Calculated properties

compound	space group	experimental value	method	result
TbMnO3	Pnma	electronic permittivity = 5.07 (orthorhombic distorted perovskite, single crystal, along a, infrared reflectivity)	PBE0	high-frequency dielectric constant 4.76
C15 GdFe2	Fd-3m	saturation moment per atom = 1.18 μB (C15 Laves phase)	HSEsol	magnetic moment 1.1 μB per atom